{"compound": "BN", "space_group": "R3m", "method": "HSE06+D3", "computed minimum direct energy gap [eV]": 9.53, "calculated density [g cm⁻³]": 3.58, "energy above the convex hull of competing phases [meV atom⁻¹]": 15, "measured": "BN (cubic, F-43m): density = 3400 kg/m³; BN (hexagonal layered, P63/mmc): smallest direct gap = 6.36 eV (film, 300 K, photocurrent excitation spectroscopy)"}
{"compound": "GaAl4N5", "space_group": "Cmc21", "method": "DFT (r2SCAN)", "computed minimum direct energy gap [eV]": 4.29}